1. potassium lanthanum sulfide (KLaS<sub>2</sub>) in R-3m, #166, -1.5% [1-100] uniaxial strain: SOGGA (remark: without LO-TO splitting) ω<sub>max</sub>(Γ) 241 1/cm
2. InBa<sub>2</sub>O<sub>4</sub> in I4/mmm, #139: SevenNet-0 (machine-learned potential) (remark: without LO-TO splitting) ω<sub>max</sub>(Γ) 487 1/cm
3. SnCdCu<sub>2</sub>S<sub>2</sub>Se<sub>2</sub> in C2, #5, +1.5% biaxial (001) strain at constant perpendicular cell length: GGA-PBEsol (remark: without LO-TO splitting) ω<sub>max</sub>(Γ) 302 1/cm
4. Pb<sub>3</sub>Sn<sub>2</sub>Si<sub>3</sub> in Cmm2, #35: LDA (remark: without LO-TO splitting) ω<sub>max</sub>(Γ) 384 1/cm
5. 33R-SiC in R3m, +1% biaxial strain in the (11-20) plane, other dimensions held: GGA-PBEsol (remark: without LO-TO splitting) ω<sub>max</sub>(Γ) 920 1/cm; vs experimental value: unstrained SiC (3C (zinc blende), F-43m): highest zone-centre phonon = 797.5 cm⁻¹ (292 K, FTIR reflectance)
6. Os<sub>6</sub>Mo<sub>2</sub>CrSi<sub>3</sub> in Immm, #71: r²SCAN (remark: without LO-TO splitting) ω<sub>max</sub>(Γ) 361 1/cm
7. Pb<sub>2</sub>Ba<sub>2</sub>P<sub>2</sub>O in I4/mmm, #139: r²SCAN (remark: without LO-TO splitting) ω<sub>max</sub>(Γ) 212 1/cm
8. AlCr<sub>6</sub>Si in P4/mmm, #123: r²SCAN (remark: doubtful; without LO-TO splitting) ω<sub>max</sub>(Γ) 392 1/cm
9. ordered LiBa<sub>0.5</sub>Ca<sub>0.5</sub>Sb in P-3m1, #164: PET-OMat-S (machine-learned potential) (remark: without LO-TO splitting) ω<sub>max</sub>(Γ) 347 1/cm
10. AuBa<sub>2</sub> in P-3m1, #164, applied [11-20]–[0001] shear of +3%: r²SCAN (remark: without LO-TO splitting) ω<sub>max</sub>(Γ) 85 1/cm
11. TiTeHBr in R3m, #160: r2SCAN+D3(BJ) (remark: without LO-TO splitting) ω<sub>max</sub>(Γ) 940 1/cm
12. PtPdEu<sub>2</sub>Ge<sub>6</sub> in Amm2, #38: r²SCAN (remark: without LO-TO splitting) ω<sub>max</sub>(Γ) 245 1/cm
13. CuMgBa in P4/nmm, #129, at the lattice parameters of BaMgAu: HSE (remark: without LO-TO splitting) ω<sub>max</sub>(Γ) 236 1/cm
14. YMg<sub>3</sub> in Pm-3m, #221: PET-MAD-S 1.6 (machine-learned potential) (remark: without LO-TO splitting) ω<sub>max</sub>(Γ) 222 1/cm
15. yttrium scandate (YScO<sub>3</sub>) in R32, #155: GGA-PBEsol (remark: without LO-TO splitting) ω<sub>max</sub>(Γ) 603 1/cm
16. Ba2CaLaSb2 in P-4m2: HSE (remark: without LO-TO splitting) ω<sub>max</sub>(Γ) 168 1/cm
17. copper germanium telluride (Cu<sub>2</sub>GeTe<sub>3</sub>) in Imm2, #44: r²SCAN (remark: without LO-TO splitting) ω<sub>max</sub>(Γ) 220 1/cm
18. Li<sub>4</sub>OBr<sub>2</sub> in I4/mmm, #139, +2.25% [110] uniaxial strain: PBEsol+D3 (remark: without LO-TO splitting) ω<sub>max</sub>(Γ) 540 1/cm
19. ZrTi<sub>2</sub>Sr<sub>3</sub>O<sub>9</sub> in P-3m1, #164, biaxial ε<sub>∥</sub> = +2.4%, (0001) plane: GGA-PBEsol (remark: without LO-TO splitting) ω<sub>max</sub>(Γ) 803 1/cm
20. Rb2Zn2H4ClF in I4/mmm: rVV10 (remark: without LO-TO splitting) ω<sub>max</sub>(Γ) 856 1/cm
21. ordered Cs<sub>0.5</sub>Rb<sub>1.5</sub>Te in P-4m2, #115: r²SCAN (remark: without LO-TO splitting) ω<sub>max</sub>(Γ) 85 1/cm
22. ordered Ba<sub>0.5</sub>Ca<sub>0.5</sub>Sr<sub>2</sub>InO in I4/mmm, #139, applied [001]–[100] shear of +1.12%: MACE-MPA-0 (machine-learned potential) (remark: without LO-TO splitting) ω<sub>max</sub>(Γ) 253 1/cm
23. NaRa2O6Br in Fm-3m, -1.5% biaxial strain in the (001) plane: PET-MAD-S 1.6+D3(BJ) (machine-learned potential) (remark: without LO-TO splitting) ω<sub>max</sub>(Γ) 692 1/cm
24. PtK<sub>2</sub>F<sub>4</sub> in P4/mmm, #123: GGA-PBEsol (remark: without LO-TO splitting) ω<sub>max</sub>(Γ) 535 1/cm
25. Al4NAs3 in Amm2: GGA-PBEsol (remark: without LO-TO splitting) ω<sub>max</sub>(Γ) 550 1/cm
26. Pt2PdZn4 in I4/mmm: GGA-PBEsol (remark: without LO-TO splitting) ω<sub>max</sub>(Γ) 245 1/cm
27. β-hafnium molybdate in C2/c, #15: PET-OMat-S (machine-learned potential) (remark: without LO-TO splitting) ω<sub>max</sub>(Γ) 949 1/cm
28. stannite Cu2CdSnS4 in I-42m, +1.2% uniaxial strain along [001]: GGA-PBEsol (remark: without LO-TO splitting) ω<sub>max</sub>(Γ) 337 1/cm
29. HfZrSnS6 in Cm, +1% biaxial strain in the (001) plane: rVV10 (remark: without LO-TO splitting) ω<sub>max</sub>(Γ) 316 1/cm
30. InCu<sub>2</sub> in C2/c, #15: HSE (remark: without LO-TO splitting) ω<sub>max</sub>(Γ) 201 1/cm
31. YNaAs<sub>2</sub>O<sub>7</sub> in C2, #5: r²SCAN (remark: without LO-TO splitting) ω<sub>max</sub>(Γ) 913 1/cm
32. Mo<sub>4</sub>TaHf in Cmmm, #65: GGA-PBEsol (remark: without LO-TO splitting) ω<sub>max</sub>(Γ) 272 1/cm